DFT results

formula	space group	case	functional	remark	result	experimental value
V2Sb	I4/mmm	-	r²SCAN	-	theoretical density 6.41 g/cm³; crystal binding energy relative to isolated atoms 4.03 eV/atom; N(EF) 0.591 per eV per atom	-
Mn2GeO6	Pmma	-	r²SCAN	-	V/N 9.2 Å³ per atom	-
Pt4Al	P4/m	-	GGA-PBEsol	-	modulus of rigidity 87 GPa; Young's modulus E 235 GPa	-
Cu2GeS3	Imm2	-	HSE06	-	V/N 18.6 Å³ per atom	-
ZnAlMoO4	R3m	-	r²SCAN	-	incompressibility 217 GPa	-
Li4BiCu3Sb6S14	P3	-	r²SCAN	-	theoretical density 4.34 g/cm³; crystal binding energy relative to isolated atoms 3.26 eV/atom	-
Co12Zn3InN3	R-3m	-	r²SCAN	-	net magnetic moment μ 0.76 μ_B/atom	-
ThV2O7	Pmmn	-	r2SCAN+U	-	theoretical density 4.21 g/cm³; energy relative to the most stable decomposition products 40 meV per atom	ThV2O7 (α): density = 4.6 g/cm³
Ti3GaGe2Sb2Te	P-4m2	-	r²SCAN	-	V/N 19.1 Å³ per atom	-
ilmenite CdTiO3	R-3	-	HSE06	-	calculated energy gap 4.66 eV	CdTiO3 (R-3): band gap = 4.03 eV (film, 174.85 nm, UV-Vis transmission)
Pt3Zn	R-3m	-	r²SCAN	-	ΔHf -0.28 eV/atom	-
CaTiTeO6	P312	-	r2SCAN+U, scaled to measurement	-	r2SCAN+U-derived photon energy of Mn(II) emission 2.39 eV	-
La3Ni4O12 (11-20) surface	R-3c	-	r²SCAN	-	surface energy per unit area 1.09 J/m²	-
Sr2Sc3Ge4 (011) surface	Pnma	-	r²SCAN	-	work function 3.18 eV	-
C49 titanium disilicide	Cmcm	-	HSEsol	-	calculated energy gap 0.00 eV	band gap = 0 eV (C49, metallic, no gap)
SrPbHfGeO6	F-43m	-	G0W0 with spin-orbit coupling	-	calculated energy gap 4.92 eV	-
Hf2Nb5C5	P-1	-	r²SCAN	-	net magnetic moment μ 0.00 μ_B/atom	-
Th2CoGe2	C2/m	-	r²SCAN	-	mean E_vac for a set of vacancies 2.05 eV	-
InGa2Sb3	Cc	-	r2SCAN+rVV10	-	incompressibility 52 GPa	-
lacunar spinel GaNb4Se8	-	-	r²SCAN	-	V/N 22.2 Å³ per atom	volume = 21.76 Å³/atom (diffraction)
Cs15Ca16AuI16Br32	Cm	-	r2SCAN0	-	V/N 39.5 Å³ per atom	-
Cs3RbLi3Te3	P4/nmm	-	r2SCAN+rVV10	-	ΔHf -1.12 eV/atom	-
TiO2(HF)·H2O (001) surface	P-1	-	band alignment in G0W0 (on r2SCAN's bands)	about 1.5 eV more on a face of like energy	IP (G0W0) 9.53 eV; E_vac − E_CBM (G0W0, most stable face) 4.35 eV	-
YScSeS2	Pnma	-	r²SCAN	-	incompressibility 71 GPa	-
KIn2VN4	P3121	(10-12) surface	r²SCAN	may be polar	surface energy per unit area 1.35 J/m²	-
MnVO4	Cmcm	-	r2SCAN+U	-	ΔHf -2.18 eV/atom	-
RbScTe2	R-3m	-	HSE06	-	calculated Eg^dir 1.93 eV; calculated band-gap energy (incl. SOC) 1.06 eV	-
Ba3Si6O9N4	P3	-	r²SCAN	-	V/N 14.1 Å³ per atom	-
ordered Rb0.5K0.5CuTe	Cm	point defect H_i	the study of a defect (r2SCAN, against HSE06's band edges, with one trapped carrier's self-interaction removed)	-	E_form (mid-gap Fermi level, growth conditions favoring the defect) 0.93 eV	-
ZrZnGa2	I4/mmm	point defect H_i	r²SCAN	-	binding energy for single-H insertion -0.25 eV; effective volume of one added hydrogen atom 2.9 Å³; ΔM_tot of the cell on adding one H atom 0.00 Bohr magnetons	-
Ni8GeSi7	P-1	(011) surface, no spin	r²SCAN	-	work function 4.66 eV	-
Rb2CdSnS4 (001) surface	C2/c	-	r²SCAN	-	surface energy per unit area 0.23 J/m²	-